Relaxed structures from a DFT study of Au on Bi's site in Bi2Se3 (R-3m)

They can include metastable forms and reference structures, such as a clean host or a free molecule. Learned potentials proposed many of the starting structures, and made any amorphous part.

A periodic cell (AuBi37Se57, charge +4), relaxed in r2SCAN+rVV10:
95
Lattice="-4.1447 9.5717 -9.76 -14.5063 3.5894 0 -4.1447 11.9646 9.76" pbc="T T T"
Bi -12.442 11.922 -7.9
Bi -16.57 11.962 -7.876
Bi -8.294 11.984 -7.824
Se -14.498 10.741 -6.365
Se -4.146 7.19 -6.327
Se -10.403 10.733 -6.324
Se -6.217 10.767 -6.3
Se -16.533 14.35 -6.347
Se -12.357 14.424 -6.328
Se -8.288 14.322 -6.228
Se -14.445 13.149 -3.689
Se -16.545 9.577 -3.564
Se -4.156 9.606 -3.559
Se -10.374 6.008 -3.482
Se -6.213 6.016 -3.483
Se -8.257 9.536 -3.503
Se -12.429 9.557 -3.471
Se -6.202 13.148 -3.506
Se -10.481 13.191 -3.514
Se -8.427 16.733 -3.477
Se -16.593 16.78 -3.528
Se -12.536 16.76 -3.525
Bi -16.473 11.964 -2.27
Bi -14.511 15.549 -2.094
Bi -6.235 8.458 -1.968
Bi -8.3 11.962 -1.963
Bi -18.741 15.582 -1.959
Bi -6.357 15.586 -1.975
Bi -12.454 4.841 -1.946
Bi -8.284 4.849 -1.931
Bi -4.18 4.828 -1.932
Bi -14.48 8.433 -1.888
Bi -10.351 8.367 -1.929
Bi -12.414 11.96 -1.94
Bi -10.449 15.515 -1.932
Bi -16.492 19.082 -1.921
Bi -12.441 19.227 -1.913
Bi -8.349 19.177 -1.926
Se -10.374 3.575 -0.073
Se -6.352 10.874 -0.149
Se -8.318 14.396 -0.11
Se -18.676 17.947 -0.051
Se -14.71 17.954 -0.147
Se -20.751 21.538 -0.069
Se -16.607 21.593 -0.052
Se -6.194 3.696 0.025
Se -12.425 7.217 -0.006
Se -8.233 7.227 0.014
Se -14.561 10.773 0.022
Se -10.372 10.8 -0.027
Se -12.575 14.338 0.015
Se -10.419 17.97 -0.03
Se -12.5 21.528 0
Se -2.083 3.688 0.093
Se -3.863 8.041 0.598
Se -17.217 13.729 0.588
Bi -12.423 9.568 1.84
Bi -18.731 20.316 1.821
Bi -14.516 5.909 1.9
Bi -10.354 6.017 1.864
Bi -8.306 9.618 1.903
Bi -10.378 13.203 1.854
Bi -6.291 13.178 1.851
Bi -12.448 16.743 1.938
Bi -8.32 16.81 1.871
Bi -10.392 20.339 1.91
Bi -14.53 20.358 1.869
Bi -6.211 6.034 2.033
Bi -16.709 16.71 2.013
Bi -16.422 9.48 2.14
Bi -14.388 13.084 2.104
Au -4.493 9.765 2.333
Se -10.349 8.388 3.409
Se -8.341 12.039 3.424
Se -10.406 15.61 3.427
Se -6.255 15.57 3.396
Se -16.662 19.018 3.398
Se -12.48 19.152 3.428
Se -14.381 8.247 3.506
Se -12.297 11.972 3.49
Se -14.534 15.578 3.481
Se -6.246 8.522 3.602
Se -18.836 15.523 3.554
Se -16.121 11.729 4.048
Se -14.856 10.963 5.886
Se -10.369 10.832 6.317
Se -6.277 10.874 6.324
Se -12.459 14.437 6.269
Se -16.658 14.457 6.26
Se -18.694 17.993 6.294
Se -8.296 14.533 6.351
Bi -14.584 13.309 7.739
Bi -10.434 13.226 7.874
Bi -6.187 13.251 7.892
Se -4.173 11.956 9.719

A periodic cell (AuBi37Se57, charge +4), relaxed in r2SCAN+rVV10:
95
Lattice="-4.1447 9.5717 -9.76 -14.5063 3.5894 0 -4.1447 11.9646 9.76" pbc="T T T"
Bi -12.505 11.906 -7.807
Bi -16.607 11.96 -7.813
Bi -8.298 11.918 -7.713
Se -4.136 7.172 -6.252
Se -14.533 10.74 -6.269
Se -10.383 10.728 -6.251
Se -12.463 14.326 -6.294
Se -8.297 14.32 -6.288
Se -16.595 14.354 -6.268
Se -6.206 10.74 -6.24
Se -12.275 16.906 -3.614
Se -6.246 6.018 -3.464
Se -16.582 9.579 -3.507
Se -4.171 9.575 -3.487
Se -14.463 13.126 -3.486
Se -6.24 13.16 -3.457
Se -16.626 16.763 -3.486
Se -10.367 6.003 -3.437
Se -12.389 9.589 -3.447
Se -8.314 9.586 -3.443
Se -10.308 13.136 -3.408
Se -8.216 16.708 -3.424
Bi -4.161 4.882 -1.98
Bi -16.59 11.959 -1.991
Bi -12.435 4.787 -1.884
Bi -8.329 4.846 -1.878
Bi -14.452 8.421 -1.947
Bi -10.351 8.359 -1.868
Bi -6.241 8.404 -1.928
Bi -12.462 11.978 -1.895
Bi -8.294 11.973 -1.933
Bi -14.62 15.534 -1.946
Bi -6.161 15.545 -1.877
Bi -18.684 15.553 -1.943
Bi -10.247 15.565 -1.852
Bi -8.185 19.097 -1.901
Bi -16.626 19.169 -1.94
Bi -12.511 19.234 -1.687
Se -16.413 14.457 -0.192
Se -2.081 3.512 -0.068
Se -14.482 17.958 -0.068
Se -0.03 0.015 0.002
Se -10.362 3.608 0.041
Se -12.464 7.184 0.015
Se -14.547 10.761 -0.037
Se -12.457 14.366 0.011
Se -8.311 14.36 0.025
Se -18.628 17.935 0.005
Se -10.373 17.943 0.011
Se -20.734 21.538 0.014
Se -16.567 21.541 0.012
Se -12.429 21.526 0.006
Se -8.286 7.205 0.062
Se -6.199 3.765 0.157
Se -4.173 7.485 0.174
Se -6.007 10.63 0.211
Se -10.243 10.716 0.166
Au -4.142 9.592 1.581
Bi -6.3 5.855 1.899
Bi -10.417 5.983 1.92
Bi -16.671 9.617 1.913
Bi -12.557 9.591 1.922
Bi -6.25 13.129 1.896
Bi -14.509 13.193 1.877
Bi -16.597 16.717 1.915
Bi -14.519 5.971 1.964
Bi -10.445 13.21 1.956
Bi -8.288 16.741 1.976
Bi -12.424 16.761 1.956
Bi -18.672 20.295 1.95
Bi -14.528 20.318 1.977
Bi -10.351 20.314 1.974
Bi -8.471 9.641 2.088
Se -16.97 12.119 3.157
Se -18.652 15.17 3.154
Se -14.53 15.533 3.447
Se -14.6 8.43 3.474
Se -10.507 8.415 3.502
Se -12.518 11.99 3.477
Se -8.342 12.053 3.499
Se -6.198 15.512 3.491
Se -10.382 15.585 3.511
Se -16.604 19.079 3.486
Se -12.44 19.14 3.499
Se -6.745 8.71 4.772
Se -6.203 10.587 6.114
Se -14.538 10.805 6.293
Se -16.562 14.359 6.309
Se -12.442 14.4 6.328
Se -18.655 17.947 6.313
Se -10.348 10.857 6.35
Se -8.313 14.508 6.369
Bi -10.42 13.175 7.848
Bi -14.493 13.187 7.863
Bi -6.189 13.364 7.946

A periodic cell (AuBi37Se57, charge +2), relaxed in r2SCAN+rVV10:
95
Lattice="-4.1447 9.5717 -9.76 -14.5063 3.5894 0 -4.1447 11.9646 9.76" pbc="T T T"
Bi -16.593 11.984 -7.869
Bi -12.414 11.98 -7.871
Bi -8.274 11.976 -7.885
Se -8.284 14.35 -6.353
Se -12.387 14.384 -6.363
Se -4.143 7.202 -6.307
Se -14.488 10.809 -6.325
Se -10.353 10.801 -6.337
Se -6.219 10.771 -6.327
Se -16.574 14.364 -6.326
Se -10.351 5.962 -3.497
Se -6.221 5.997 -3.518
Se -16.55 9.632 -3.502
Se -12.413 9.612 -3.47
Se -8.27 9.577 -3.462
Se -4.162 9.599 -3.487
Se -14.483 13.178 -3.469
Se -12.454 16.676 -3.454
Se -10.264 13.145 -3.444
Se -6.213 13.145 -3.446
Se -16.583 16.718 -3.436
Se -8.302 16.704 -3.426
Bi -8.264 4.781 -1.965
Bi -4.122 4.768 -1.991
Bi -16.627 11.984 -1.975
Bi -6.192 8.333 -1.937
Bi -10.346 8.362 -1.934
Bi -14.474 8.537 -1.894
Bi -8.283 11.949 -1.93
Bi -12.39 11.993 -1.931
Bi -14.504 15.532 -1.932
Bi -6.204 15.539 -1.877
Bi -18.662 15.565 -1.903
Bi -16.608 19.128 -1.894
Bi -12.497 19.112 -1.888
Bi -8.283 19.11 -1.904
Bi -10.328 15.555 -1.844
Se -4.124 7.003 -0.181
Se -10.398 3.6 -0.081
Se -2.06 3.578 -0.074
Se -12.445 7.151 -0.06
Se -14.484 10.658 -0.131
Se -12.414 21.518 -0.073
Se -6.193 3.606 -0.048
Se -8.278 7.179 -0.035
Se -10.342 10.748 -0.003
Se -12.453 14.329 0.02
Se -10.395 17.926 -0.004
Se -20.729 21.517 0
Se -16.588 21.514 0.006
Se -8.254 14.296 0.082
Se -18.677 17.928 0.056
Se -14.586 17.907 0.083
Se -16.813 14.253 0.222
Se -5.956 10.656 0.261
Au -4.133 9.58 1.651
Bi -6.183 6.006 1.812
Bi -16.638 9.536 1.827
Bi -14.508 5.978 1.866
Bi -10.367 5.985 1.892
Bi -12.419 9.507 1.931
Bi -8.254 9.594 1.892
Bi -10.412 13.128 1.949
Bi -12.427 16.751 1.946
Bi -8.334 16.766 1.92
Bi -18.663 20.393 1.901
Bi -14.483 20.359 1.893
Bi -10.344 20.354 1.912
Bi -14.55 13.22 1.955
Bi -16.596 16.864 2.048
Bi -6.242 13.254 2.092
Se -5.87 8.573 3.208
Se -16.906 12.133 3.17
Se -14.545 8.372 3.41
Se -10.34 8.342 3.458
Se -12.504 11.907 3.47
Se -8.329 11.941 3.486
Se -14.507 15.533 3.5
Se -10.373 15.538 3.479
Se -6.273 15.663 3.501
Se -12.419 19.15 3.454
Se -16.525 19.235 3.482
Se -18.642 16.039 4.037
Se -18.7 17.542 5.862
Se -8.319 14.206 6.193
Se -6.3 10.626 6.291
Se -14.533 10.727 6.294
Se -10.409 10.709 6.296
Se -16.558 14.256 6.278
Se -12.445 14.339 6.26
Bi -6.301 13.025 7.729
Bi -14.474 13.121 7.834
Bi -10.361 13.148 7.77
Bi -16.523 16.643 7.768
Se -4.141 11.948 9.721

A periodic cell (AuBi37Se57), relaxed in r2SCAN+rVV10:
95
Lattice="-4.1447 9.5717 -9.76 -14.5063 3.5894 0 -4.1447 11.9646 9.76" pbc="T T T"
Bi -8.294 11.951 -7.852
Bi -16.585 11.975 -7.839
Bi -12.426 11.978 -7.846
Se -4.147 7.186 -6.275
Se -14.494 10.791 -6.28
Se -10.359 10.77 -6.29
Se -6.222 10.766 -6.282
Se -16.577 14.362 -6.277
Se -12.378 14.386 -6.297
Se -8.285 14.351 -6.317
Se -10.372 5.978 -3.491
Se -6.233 5.971 -3.525
Se -16.551 9.574 -3.512
Se -12.425 9.576 -3.472
Se -8.278 9.569 -3.474
Se -4.132 9.568 -3.484
Se -14.473 13.148 -3.47
Se -6.215 13.137 -3.452
Se -16.579 16.724 -3.461
Se -8.314 16.721 -3.455
Se -10.283 13.115 -3.433
Se -12.464 16.695 -3.45
Bi -4.141 4.763 -1.987
Bi -12.449 4.782 -1.931
Bi -8.297 4.767 -1.948
Bi -6.196 8.326 -1.944
Bi -14.505 8.354 -1.922
Bi -10.361 8.361 -1.926
Bi -16.582 11.923 -1.938
Bi -12.434 11.932 -1.887
Bi -8.289 11.945 -1.92
Bi -18.647 15.544 -1.91
Bi -14.475 15.549 -1.944
Bi -6.222 15.548 -1.882
Bi -16.595 19.135 -1.899
Bi -12.467 19.124 -1.891
Bi -8.308 19.135 -1.934
Bi -10.317 15.529 -1.83
Se -4.131 6.998 -0.167
Se -10.362 3.585 -0.011
Se -6.206 3.569 -0.039
Se -2.076 3.566 -0.03
Se -12.428 7.172 0.004
Se -8.282 7.164 -0.02
Se -10.341 10.749 0.025
Se -14.484 10.781 0.01
Se -12.46 14.342 0.038
Se -8.316 14.342 0.025
Se -18.671 17.933 0.024
Se -14.526 17.939 -0.006
Se -10.389 17.931 0.006
Se -20.732 21.524 0.013
Se -16.596 21.53 0.001
Se -12.43 21.523 -0.028
Se -8.292 21.532 0.003
Se -5.975 10.611 0.21
Se -16.819 14.211 0.218
Au -4.145 9.554 1.662
Bi -6.172 5.985 1.836
Bi -14.514 5.988 1.918
Bi -10.349 5.983 1.937
Bi -16.621 9.57 1.852
Bi -8.253 9.575 1.919
Bi -14.547 13.168 1.94
Bi -8.297 16.74 1.948
Bi -14.522 20.331 1.916
Bi -10.366 20.338 1.931
Bi -18.655 20.36 1.94
Bi -12.433 9.562 1.964
Bi -10.365 13.141 1.973
Bi -12.471 16.743 1.955
Bi -6.133 13.148 2.078
Bi -16.679 16.743 2.074
Se -5.889 8.523 3.196
Se -16.915 12.113 3.206
Se -10.337 8.35 3.505
Se -14.548 8.395 3.47
Se -12.47 11.942 3.519
Se -8.289 11.92 3.515
Se -14.533 15.545 3.526
Se -10.38 15.546 3.504
Se -6.236 15.597 3.521
Se -16.57 19.198 3.515
Se -12.446 19.151 3.487
Se -18.661 15.711 3.642
Se -8.297 14.225 6.196
Se -10.394 10.715 6.274
Se -6.228 10.709 6.262
Se -14.552 10.758 6.279
Se -16.6 14.345 6.269
Se -12.45 14.338 6.256
Se -18.649 17.972 6.271
Bi -10.354 13.133 7.78
Bi -6.243 13.128 7.775
Bi -14.522 13.155 7.826

A periodic cell (AuBi37Se57, charge +2), relaxed in r2SCAN+rVV10:
95
Lattice="-4.1447 9.5717 -9.76 -14.5063 3.5894 0 -4.1447 11.9646 9.76" pbc="T T T"
Bi -16.594 11.994 -7.854
Bi -8.27 11.977 -7.877
Bi -6.196 8.398 -7.831
Bi -12.406 11.99 -7.846
Se -4.146 7.21 -6.275
Se -14.488 10.82 -6.299
Se -10.35 10.797 -6.308
Se -6.219 10.781 -6.3
Se -16.578 14.373 -6.3
Se -12.382 14.4 -6.321
Se -8.28 14.355 -6.334
Se -10.352 5.957 -3.524
Se -6.215 6.003 -3.539
Se -16.545 9.632 -3.527
Se -12.413 9.61 -3.506
Se -8.28 9.569 -3.502
Se -4.155 9.606 -3.513
Se -10.253 13.137 -3.468
Se -6.21 13.14 -3.469
Se -14.474 13.173 -3.509
Se -16.578 16.721 -3.474
Se -8.306 16.701 -3.456
Se -12.449 16.674 -3.444
Bi -8.268 4.778 -1.981
Bi -4.128 4.777 -1.992
Bi -6.204 8.34 -1.958
Bi -16.624 11.988 -1.991
Bi -14.495 15.53 -1.964
Bi -10.355 8.357 -1.948
Bi -14.481 8.528 -1.915
Bi -8.282 11.936 -1.948
Bi -12.387 11.988 -1.947
Bi -6.213 15.534 -1.889
Bi -18.654 15.564 -1.913
Bi -16.615 19.123 -1.906
Bi -12.501 19.108 -1.892
Bi -8.286 19.102 -1.916
Bi -10.329 15.542 -1.848
Se -4.121 7.019 -0.184
Se -10.393 3.601 -0.081
Se -6.195 3.598 -0.055
Se -2.061 3.578 -0.071
Se -12.44 7.157 -0.056
Se -14.477 10.653 -0.14
Se -12.404 21.533 -0.073
Se -8.279 7.178 -0.039
Se -10.344 10.748 -0.005
Se -12.464 14.323 0.017
Se -10.394 17.924 -0.001
Se -20.729 21.52 0.004
Se -16.587 21.52 0.01
Se -8.262 14.303 0.086
Se -18.673 17.93 0.065
Se -14.599 17.889 0.079
Se -16.82 14.241 0.236
Se -5.959 10.66 0.251
Au -4.141 9.576 1.658
Bi -6.175 6.004 1.814
Bi -16.632 9.537 1.836
Bi -14.506 5.984 1.88
Bi -10.357 5.992 1.912
Bi -8.246 9.596 1.904
Bi -8.325 16.771 1.942
Bi -18.658 20.402 1.918
Bi -14.481 20.359 1.909
Bi -12.412 9.514 1.951
Bi -10.407 13.132 1.965
Bi -14.553 13.227 1.976
Bi -12.429 16.756 1.957
Bi -6.246 13.251 2.096
Bi -16.608 16.848 2.064
Se -5.875 8.565 3.197
Se -16.911 12.135 3.192
Se -14.545 8.372 3.441
Se -10.337 8.339 3.496
Se -12.502 11.912 3.498
Se -8.332 11.937 3.515
Se -14.512 15.538 3.532
Se -10.38 15.544 3.505
Se -6.271 15.651 3.528
Se -16.529 19.235 3.507
Se -12.425 19.153 3.48
Se -18.675 15.986 4.046
Se -18.67 17.566 5.833
Se -8.317 14.218 6.173
Se -12.439 14.333 6.234
Se -6.298 10.619 6.267
Se -14.54 10.726 6.266
Se -10.408 10.7 6.272
Se -16.557 14.255 6.257
Bi -6.295 13.037 7.704
Bi -14.478 13.119 7.823
Bi -10.36 13.139 7.756
Bi -16.525 16.642 7.765
Se -4.146 11.949 9.72

A periodic cell (AuBi37Se57, charge -2), relaxed in r2SCAN+rVV10:
95
Lattice="-4.1447 9.5717 -9.76 -14.5063 3.5894 0 -4.1447 11.9646 9.76" pbc="T T T"
Bi -16.581 11.97 -7.837
Bi -12.428 11.979 -7.835
Bi -8.287 11.988 -7.839
Se -4.146 7.179 -6.284
Se -14.503 10.776 -6.277
Se -10.357 10.781 -6.281
Se -6.22 10.781 -6.283
Se -16.585 14.365 -6.28
Se -12.429 14.366 -6.292
Se -8.29 14.386 -6.261
Se -10.357 5.988 -3.482
Se -6.212 5.998 -3.47
Se -16.578 9.594 -3.466
Se -12.433 9.581 -3.488
Se -8.277 9.575 -3.47
Se -4.145 9.58 -3.469
Se -14.528 13.168 -3.465
Se -10.372 13.171 -3.486
Se -6.204 13.159 -3.469
Se -16.588 16.743 -3.46
Se -12.454 16.745 -3.463
Se -8.279 16.755 -3.49
Bi -12.436 4.797 -1.927
Bi -8.272 4.793 -1.93
Bi -4.139 4.869 -1.86
Bi -14.51 8.395 -1.919
Bi -10.35 8.394 -1.93
Bi -6.191 8.397 -1.879
Bi -8.227 11.939 -1.862
Bi -16.588 11.987 -1.878
Bi -12.412 11.986 -1.939
Bi -18.648 15.537 -1.876
Bi -14.569 15.518 -1.855
Bi -10.384 15.535 -1.945
Bi -6.225 15.548 -1.93
Bi -16.567 19.138 -1.924
Bi -12.439 19.111 -1.944
Bi -8.299 19.144 -1.94
Se -14.498 3.588 0.001
Se -10.363 3.589 -0.005
Se -6.22 3.573 -0.015
Se -2.068 3.585 -0.007
Se -12.433 7.182 -0.004
Se -8.298 7.172 -0.011
Se -4.151 7.178 -0.022
Se -14.507 10.779 0.004
Se -10.371 10.774 -0.013
Se -6.223 10.771 -0.025
Se -16.591 14.356 -0.002
Se -12.409 14.361 0.003
Se -8.286 14.372 -0.007
Se -18.649 17.956 0.005
Se -14.484 17.963 0.007
Se -10.36 17.958 0.007
Se -20.716 21.542 0.003
Se -16.577 21.537 0.004
Se -12.425 21.555 0.004
Bi -14.512 6.002 1.92
Bi -10.354 5.991 1.933
Bi -6.185 6.05 1.941
Bi -12.427 9.581 1.928
Bi -8.212 9.561 1.945
Bi -16.602 9.657 1.947
Bi -10.351 13.146 1.922
Bi -6.17 13.105 1.946
Bi -14.584 13.15 1.942
Bi -16.622 16.696 1.94
Bi -12.449 16.736 1.92
Bi -8.284 16.735 1.917
Bi -18.646 20.339 1.928
Bi -14.512 20.338 1.92
Bi -10.363 20.339 1.914
Au -4.179 9.599 3.138
Se -6.308 8.315 3.541
Se -14.512 8.387 3.466
Se -10.354 8.383 3.468
Se -16.501 11.932 3.537
Se -8.269 11.946 3.497
Se -12.43 11.974 3.466
Se -14.517 15.549 3.497
Se -10.357 15.546 3.477
Se -6.219 15.545 3.468
Se -18.64 15.674 3.55
Se -16.569 19.142 3.469
Se -12.432 19.142 3.476
Se -14.487 10.762 6.287
Se -10.36 10.754 6.269
Se -6.206 10.766 6.273
Se -16.569 14.362 6.279
Se -12.427 14.355 6.27
Se -8.284 14.351 6.277
Se -18.645 17.975 6.285
Bi -14.495 13.159 7.833
Bi -10.331 13.175 7.82
Bi -6.235 13.182 7.823

A periodic cell (AuBi37Se57, charge -1, atomic moments summing to 0.7 μB), relaxed in r2SCAN+rVV10:
95
Lattice="-4.1447 9.5717 -9.76 -14.5063 3.5894 0 -4.1447 11.9646 9.76" pbc="T T T"
Bi -16.589 11.972 -7.834
Bi -12.429 11.982 -7.84
Bi -8.296 11.969 -7.848
Se -4.153 7.185 -6.272
Se -14.5 10.791 -6.274
Se -10.36 10.778 -6.285
Se -6.228 10.771 -6.281
Se -16.59 14.36 -6.273
Se -12.404 14.378 -6.281
Se -8.288 14.362 -6.288
Se -10.367 5.984 -3.489
Se -6.229 5.984 -3.505
Se -16.558 9.583 -3.497
Se -12.427 9.58 -3.475
Se -8.274 9.577 -3.461
Se -4.137 9.573 -3.471
Se -14.493 13.157 -3.457
Se -16.582 16.722 -3.452
Se -8.303 16.728 -3.471
Se -10.294 13.118 -3.43
Se -6.214 13.138 -3.447
Se -12.473 16.695 -3.441
Bi -12.446 4.786 -1.936
Bi -8.286 4.777 -1.944
Bi -4.14 4.801 -1.948
Bi -14.509 8.362 -1.926
Bi -10.356 8.375 -1.925
Bi -6.192 8.357 -1.91
Bi -16.58 11.95 -1.908
Bi -12.417 11.947 -1.894
Bi -8.248 11.936 -1.868
Bi -18.646 15.537 -1.881
Bi -14.528 15.525 -1.883
Bi -10.346 15.524 -1.873
Bi -6.228 15.547 -1.9
Bi -16.589 19.134 -1.91
Bi -12.46 19.11 -1.914
Bi -8.309 19.134 -1.939
Se -4.14 7.048 -0.116
Se -10.366 3.584 -0.009
Se -6.214 3.567 -0.035
Se -2.076 3.567 -0.027
Se -12.432 7.173 0.005
Se -8.292 7.163 -0.011
Se -14.492 10.772 0.014
Se -10.357 10.755 0.02
Se -12.438 14.347 0.032
Se -8.307 14.351 0.023
Se -18.665 17.941 0.027
Se -14.514 17.949 0.003
Se -10.381 17.939 0.011
Se -20.729 21.529 0.012
Se -16.595 21.531 0.003
Se -12.432 21.531 -0.016
Se -8.292 21.531 0.002
Se -6.048 10.653 0.15
Se -16.736 14.257 0.146
Au -4.143 9.585 1.764
Bi -14.522 5.993 1.921
Bi -10.358 5.981 1.944
Bi -6.181 6.022 1.898
Bi -16.614 9.609 1.902
Bi -8.233 9.562 1.946
Bi -12.47 16.736 1.95
Bi -8.299 16.736 1.944
Bi -14.526 20.335 1.923
Bi -10.372 20.336 1.927
Bi -18.658 20.352 1.946
Bi -12.428 9.561 1.966
Bi -10.363 13.136 1.967
Bi -6.145 13.13 2.043
Bi -14.566 13.154 1.953
Bi -16.671 16.725 2.039
Se -5.992 8.476 3.278
Se -16.814 12.072 3.281
Se -10.345 8.347 3.508
Se -14.536 8.389 3.483
Se -12.457 11.943 3.515
Se -8.283 11.926 3.521
Se -14.531 15.543 3.524
Se -10.377 15.544 3.502
Se -6.234 15.581 3.514
Se -12.448 19.149 3.487
Se -16.575 19.18 3.508
Se -18.658 15.659 3.588
Se -8.297 14.26 6.22
Se -10.387 10.721 6.272
Se -6.223 10.72 6.262
Se -14.537 10.759 6.275
Se -16.593 14.348 6.267
Se -12.442 14.343 6.259
Se -18.65 17.965 6.265
Bi -10.346 13.147 7.797
Bi -6.242 13.144 7.79
Bi -14.515 13.157 7.823

A periodic cell (AuBi37Se57, charge +1, atomic moments summing to 0.7 μB), relaxed in r2SCAN+rVV10:
95
Lattice="-4.1447 9.5717 -9.76 -14.5063 3.5894 0 -4.1447 11.9646 9.76" pbc="T T T"
Se -4.147 9.573 -9.749
Bi -16.595 11.945 -7.805
Bi -12.457 11.896 -7.826
Bi -8.305 11.953 -7.796
Se -4.164 7.157 -6.263
Se -14.524 10.723 -6.261
Se -10.372 10.718 -6.275
Se -6.237 10.738 -6.254
Se -16.603 14.336 -6.248
Se -12.482 14.262 -6.241
Se -8.308 14.321 -6.233
Se -12.087 16.961 -3.945
Se -10.352 5.986 -3.468
Se -6.223 5.978 -3.451
Se -16.599 9.545 -3.483
Se -8.295 9.55 -3.459
Se -4.177 9.54 -3.485
Se -12.423 9.555 -3.461
Se -14.506 13.101 -3.484
Se -10.297 13.096 -3.45
Se -6.235 13.141 -3.49
Se -16.609 16.727 -3.51
Se -8.203 16.754 -3.497
Bi -18.692 15.538 -1.954
Bi -14.58 15.506 -1.973
Bi -10.243 15.564 -1.978
Bi -12.36 19.247 -2.008
Bi -12.43 4.787 -1.929
Bi -8.304 4.802 -1.887
Bi -4.16 4.82 -1.886
Bi -14.503 8.374 -1.927
Bi -10.362 8.361 -1.888
Bi -6.232 8.364 -1.89
Bi -16.609 11.923 -1.944
Bi -8.262 11.922 -1.901
Bi -12.431 11.954 -1.895
Bi -6.174 15.555 -1.928
Bi -16.566 19.141 -1.948
Bi -8.259 19.177 -1.922
Se -16.389 14.46 -0.212
Se -8.342 14.384 -0.055
Se -14.504 17.942 -0.058
Se -10.378 3.592 0.029
Se -2.08 3.609 0.039
Se -12.449 7.169 0.033
Se -14.536 10.762 -0.009
Se -12.427 14.358 -0.027
Se -18.638 17.935 -0.029
Se -10.364 17.943 -0.041
Se -20.733 21.536 -0.009
Se -16.588 21.513 -0.025
Se -12.441 21.489 -0.033
Se -6.226 3.653 0.086
Se -8.296 7.178 0.065
Se -10.319 10.735 0.07
Se -6.051 10.654 0.147
Se -4.164 7.41 0.183
Au -4.116 9.599 1.654
Bi -10.413 5.953 1.936
Bi -16.646 9.62 1.949
Bi -12.508 9.581 1.941
Bi -6.217 13.094 1.915
Bi -14.536 13.176 1.911
Bi -10.411 13.174 1.93
Bi -16.582 16.737 1.885
Bi -12.442 16.744 1.895
Bi -8.301 16.737 1.93
Bi -18.679 20.297 1.936
Bi -14.522 20.293 1.914
Bi -10.368 20.317 1.933
Bi -14.543 5.996 1.975
Bi -6.305 5.935 2.064
Bi -8.377 9.543 2.069
Se -18.674 15.268 3.215
Se -16.842 12.129 3.251
Se -14.545 8.399 3.519
Se -10.463 8.388 3.518
Se -12.489 11.991 3.489
Se -8.311 11.998 3.503
Se -6.223 15.523 3.48
Se -14.52 15.561 3.458
Se -10.386 15.568 3.48
Se -16.6 19.093 3.476
Se -12.448 19.122 3.474
Se -6.578 8.178 4.022
Se -14.516 10.79 6.246
Se -10.352 10.845 6.262
Se -6.174 10.881 6.269
Se -16.573 14.375 6.261
Se -12.436 14.387 6.29
Se -8.298 14.449 6.335
Se -18.648 17.94 6.269
Bi -14.507 13.162 7.814
Bi -10.385 13.187 7.854
Bi -6.193 13.228 7.878

A periodic cell (AuBi37Se57, charge +2), relaxed in r2SCAN+rVV10:
95
Lattice="-4.1447 9.5717 -9.76 -14.5063 3.5894 0 -4.1447 11.9646 9.76" pbc="T T T"
Se -18.651 13.172 -9.748
Bi -16.582 11.942 -7.812
Bi -12.45 11.895 -7.838
Bi -8.302 11.954 -7.804
Se -4.15 7.156 -6.273
Se -14.514 10.717 -6.275
Se -10.366 10.72 -6.282
Se -6.228 10.741 -6.264
Se -16.599 14.339 -6.263
Se -12.488 14.255 -6.247
Se -8.305 14.322 -6.247
Se -12.09 16.955 -3.92
Se -10.35 5.984 -3.456
Se -6.224 5.973 -3.45
Se -16.59 9.536 -3.489
Se -4.175 9.538 -3.492
Se -12.418 9.551 -3.451
Se -8.298 9.551 -3.456
Se -14.491 13.096 -3.488
Se -10.293 13.103 -3.451
Se -6.235 13.147 -3.488
Se -16.608 16.739 -3.517
Se -8.201 16.759 -3.483
Bi -16.593 11.932 -1.97
Bi -18.671 15.545 -1.972
Bi -14.564 15.517 -1.993
Bi -10.23 15.593 -1.964
Bi -12.36 19.262 -1.985
Bi -12.42 4.785 -1.917
Bi -8.308 4.799 -1.87
Bi -4.154 4.777 -1.925
Bi -14.498 8.365 -1.929
Bi -10.365 8.352 -1.871
Bi -6.242 8.354 -1.917
Bi -12.435 11.935 -1.879
Bi -8.3 11.949 -1.943
Bi -6.164 15.558 -1.915
Bi -16.567 19.149 -1.943
Bi -8.243 19.179 -1.906
Se -16.363 14.47 -0.246
Se -14.506 17.938 -0.055
Se -10.368 3.594 0.031
Se -2.084 3.626 0.039
Se -12.444 7.17 0.03
Se -14.53 10.76 -0.023
Se -12.429 14.354 -0.025
Se -8.329 14.369 -0.045
Se -18.638 17.927 -0.034
Se -10.351 17.934 -0.04
Se -20.727 21.535 -0.01
Se -16.579 21.513 -0.028
Se -12.437 21.492 -0.029
Se -6.218 3.658 0.087
Se -8.289 7.184 0.067
Se -10.31 10.735 0.075
Se -4.168 7.465 0.225
Se -5.992 10.61 0.203
Au -4.141 9.589 1.612
Bi -16.539 16.749 1.835
Bi -10.414 5.956 1.922
Bi -16.65 9.594 1.925
Bi -12.508 9.591 1.923
Bi -6.229 13.102 1.891
Bi -14.503 13.204 1.856
Bi -10.402 13.173 1.927
Bi -8.284 16.738 1.925
Bi -12.418 16.754 1.897
Bi -18.665 20.293 1.924
Bi -14.506 20.3 1.914
Bi -10.354 20.328 1.933
Bi -14.535 6 1.966
Bi -6.321 5.928 2.076
Bi -8.393 9.531 2.086
Se -16.93 12.182 3.175
Se -18.668 15.179 3.157
Se -14.507 15.563 3.429
Se -14.549 8.415 3.505
Se -10.477 8.387 3.514
Se -12.5 11.997 3.468
Se -8.309 11.999 3.493
Se -6.201 15.505 3.47
Se -10.373 15.571 3.473
Se -16.59 19.078 3.456
Se -12.435 19.128 3.468
Se -6.59 8.166 4.043
Se -14.517 10.795 6.256
Se -10.35 10.848 6.28
Se -6.175 10.885 6.288
Se -16.569 14.375 6.272
Se -12.435 14.389 6.304
Se -8.294 14.442 6.331
Se -18.641 17.925 6.276
Bi -14.507 13.167 7.827
Bi -10.395 13.19 7.874
Bi -6.174 13.218 7.893
